Q: What does r2SCAN+D4 give for hexagonal Ag<sub>2</sub>O?
A: The atomic volume is 14.0 Å³ per atom.
In the lab, Ag2O (Pn-3m) shows a volume of 17.50 Å³/atom (diffraction).

Task: estimate the r2SCAN meta-GGA result for cubic ScCo<sub>2</sub>As [No. 225].
Answer: E<sub>f</sub> -0.40 eV/atom

Task: estimate the r2SCAN meta-GGA result for orthorhombic KPt<sub>4</sub>Ge<sub>2</sub> [No. 65].
Answer: E<sub>f</sub> -0.37 eV/atom

Task: estimate the r2SCAN meta-GGA result for tetragonal CuNi<sub>2</sub>F<sub>6</sub> [No. 136].
Answer: calculated density 4.93 g/cm^3 and cohesive energy per atom 4.15 eV/atom

Q: What does r2SCAN+rVV10 give for Ba(OH)I [Pnma]?
A: The net magnetization is 0.00 Bohr magnetons per atom.

Task: estimate the r2SCAN+U result for spinel ZnCo<sub>2</sub>O<sub>4</sub> (no spin).
Answer: calculated density 6.25 g/cm^3

Task: estimate the DFT (PBEsol) result for hexagonal SrAgAs [No. 194].
Answer: atomic volume 24.1 Å³ per atom
As measured, SrAgAs (P63/mmc) has a volume of 24.55 Å³/atom (diffraction).

Q: What does HSE06 hybrid DFT give for NaLiP2O6 [P1]?
A: The computed minimum direct band gap is 7.31 eV, the calculated density is 2.17 g/cm^3 and the energy relative to the most stable decomposition products is 26 meV/atom.

Q: What does r2SCAN meta-GGA give for monoclinic ordered Cs<sub>1.5</sub>Rb<sub>0.5</sub>O [No. 6]?
A: The atomic volume is 31.5 Å³ per atom.

Task: estimate the HSE06 hybrid DFT result for cubic Sr<sub>3</sub>PF<sub>3</sub> [No. 221].
Answer: computed minimum direct band gap 2.64 eV

Q: What does DFT (PBE) give for NaCrAs [P4/nmm]?
A: The largest local moment is 2.39 μ_B, the magnetization is 0.00 T, the magnitude of the spin polarisation of the Fermi-level density of states is 0.0 % and the min(E<sub>non</sub>-FM) − E<sub>FM</sub> is -120 meV per magnetic atom.

Task: estimate the r2SCAN meta-GGA result for tetragonal ZrCoGe [No. 129] (no spin).
Answer: bulk elastic modulus 163 GPa

Task: estimate the HSE06 hybrid DFT result for cubic KTl<sub>2</sub>CrF<sub>6</sub> [No. 225].
Answer: computed minimum direct band gap 4.61 eV

Q: What does r2SCAN meta-GGA give for hexagonal LuMgPt [No. 189]?
A: The atomic volume is 20.2 Å³ per atom.

Q: What does HSE06 hybrid DFT give for rhombohedral LuY<sub>2</sub>BiO<sub>6</sub> [No. 146]?
A: The E<sub>f</sub> is -2.99 eV/atom.

Q: What does r2SCAN meta-GGA give for orthorhombic PbMn<sub>2</sub>O<sub>4</sub> [No. 40]?
A: The calculated density is 7.25 g/cm^3, the energy relative to the most stable decomposition products is 59 meV/atom and the cohesive energy per atom is 4.74 eV/atom.

Q: What does r2SCAN meta-GGA give for orthorhombic Hf<sub>2</sub>Ni<sub>2</sub>Sn [No. 40]?
A: The E<sub>f</sub> is -0.48 eV/atom.

Q: What does HSE06 hybrid DFT give for trigonal ordered Rb<sub>1.5</sub>Na<sub>0.5</sub>BeF<sub>4</sub> [No. 164]?
A: The computed E<sub>g</sub> is 8.86 eV.

Task: estimate the r2SCAN meta-GGA result for La2NbReN6 [R3].
Answer: atomic volume 13.2 Å³ per atom

Q: What does HSEsol give for tetragonal AuAlSe<sub>2</sub> [No. 84]?
A: The E<sub>f</sub> is -0.64 eV/atom.

Q: What does r2SCAN+rVV10 give for orthorhombic Mn<sub>2</sub>GeS<sub>4</sub> [No. 62]?
A: The largest local moment is 4.32 μ_B, the magnetization is 0.00 T and the min(E<sub>non</sub>-FM) − E<sub>FM</sub> is -72 meV per magnetic atom.
Measurements on it find an ordered moment of 4.7 μB (orthorhombic, for Mn, 4.2 K).

Task: estimate the r2SCAN meta-GGA result for tetragonal YZrCu<sub>2</sub>Al [No. 136].
Answer: E<sub>f</sub> -0.32 eV/atom

Task: estimate the DFT-LDA result for hexagonal Th<sub>4</sub>Pa<sub>3</sub>Ru<sub>3</sub> [No. 186].
Answer: E<sub>f</sub> -0.30 eV/atom

Q: What does r2SCAN meta-GGA give for rhombohedral LiBeAs [No. 160]?
A: The atomic volume is 13.8 Å³ per atom.
Experiment gives LiBeAs (P4/nmm) a volume of 14.57 Å³/atom (diffraction).